r2SCAN+U gives Be2 O8 P2 V1 (space group P-3, trigonal) a V/N of 10.2 Å³ per atom. r2SCAN+rVV10 predicts that Fe1 Ge1 Te3 (space group Pm, monoclinic) has a V/N of 27.2 Å³ per atom. r2SCAN+U+rVV10 gives Bi2 Co1 O5 (space group P1, triclinic) a V/N of 12.9 Å³ per atom. r2SCAN+U predicts that La3MoO6 (space group R-3) has a V/N of 16.5 Å³ per atom. DFT-r2SCAN predicts that Ba4Zn3Fe2Si3O16 (space group P21) has a V/N of 15.0 Å³ per atom. DFT-r2SCAN gives NaLa2Os3O11 (space group Pn-3) a V/N of 12.2 Å³ per atom. r2SCAN+rVV10 predicts that Hf3 S5 (space group P-1, triclinic) has a V/N of 20.6 Å³ per atom. DFT-r2SCAN predicts that Co1 Rh2 Sr7 (space group Cmc2<sub>1</sub>, orthorhombic) has a V/N of 35.4 Å³ per atom. DFT-r2SCAN predicts that Zr3BN5 (space group Pbam) has a V/N of 11.8 Å³ per atom. r2SCAN+rVV10 predicts that Cr1 Cu4 Se5 (space group R3m, rhombohedral) has a V/N of 19.1 Å³ per atom. r2SCAN+rVV10 gives O4 Pb1 Ti1 (space group P2<sub>1</sub>/c, monoclinic) a V/N of 12.0 Å³ per atom. r2SCAN+rVV10 predicts that NiSnTe3 (space group Pnma) has a V/N of 26.3 Å³ per atom. r2SCAN+rVV10 gives AlGe5Bi2 (space group R-3m) a V/N of 26.6 Å³ per atom. HSE06+D3 gives Cu15 K13 Te14 (space group P3, trigonal) a V/N of 26.5 Å³ per atom. r2SCAN+rVV10 predicts that Ce1 Nb2 Sb4 (space group P2<sub>1</sub>/m, monoclinic) has a V/N of 25.1 Å³ per atom. HSE06+D3 gives C28H2O2N28S12 (space group P-1) a V/N of 13.5 Å³ per atom. DFT-r2SCAN gives H3 Mo2 Re2 (space group Pbam, orthorhombic) a V/N of 9.4 Å³ per atom. DFT-r2SCAN predicts that Ba1 P2 Sc1 (space group Cmme, orthorhombic) has a V/N of 27.5 Å³ per atom. r2SCAN+rVV10 gives CuPtS2 (space group P2/m) a V/N of 17.9 Å³ per atom. r2SCAN+rVV10 gives Al2 N5 P1 Zn2 (space group P1, triclinic) a V/N of 10.4 Å³ per atom. DFT-r2SCAN gives Ta3Mo3C (space group P4/nmm) a V/N of 15.0 Å³ per atom. DFT-r2SCAN gives cotunnite SrF<sub>2</sub> a V/N of 14.7 Å³ per atom. Experimentally, SrF2 (Fm-3m) has a volume of 15.54 Å³/atom (diffraction). DFT-r2SCAN gives Ge3 La3 Sc1 (space group Pbam, orthorhombic) a V/N of 27.1 Å³ per atom. r2SCAN+rVV10 predicts that B1 C2 F1 Mg4 N6 (space group P2<sub>1</sub>/m, monoclinic) has a V/N of 11.8 Å³ per atom. r2SCAN+rVV10 gives Ni2 Sb2 Se5 (space group I4/mmm, tetragonal) a V/N of 21.4 Å³ per atom. DFT-r2SCAN predicts that Gd1 V1 (space group C2/c, monoclinic) has a V/N of 23.9 Å³ per atom. r2SCAN+rVV10 gives C1 Pt3 Te1 (space group Pc, monoclinic) a V/N of 17.5 Å³ per atom. DFT-r2SCAN predicts that Al1 In1 Te3 (space group Cc, monoclinic) has a V/N of 35.1 Å³ per atom. DFT-r2SCAN gives Mg1 Na1 Sc1 Te3 (space group R3m, rhombohedral) a V/N of 30.5 Å³ per atom. DFT-r2SCAN predicts that Ag3 Si1 Zr1 (space group C2/m, monoclinic) has a V/N of 17.5 Å³ per atom. DFT-r2SCAN gives Cr1 Ir2 (space group Cmcm, orthorhombic) a V/N of 13.7 Å³ per atom. DFT-r2SCAN gives Cu1 Mo1 Rh2 (space group P2/m, monoclinic) a V/N of 13.6 Å³ per atom.